Benchmark for C18H12N6NiS4 (P-1)

Volume
- calculated, LDA: 11.34 Å³/atom
- calculated, rVV10: 12.32 Å³/atom
- calculated, r2SCAN+D3(BJ): 12.22 Å³/atom
- calculated, r2SCAN+rVV10: 12.15 Å³/atom
- expt.: 12.39 Å³/atom (15 K, diffraction)
- expt.: 12.44 Å³/atom (100 K, diffraction)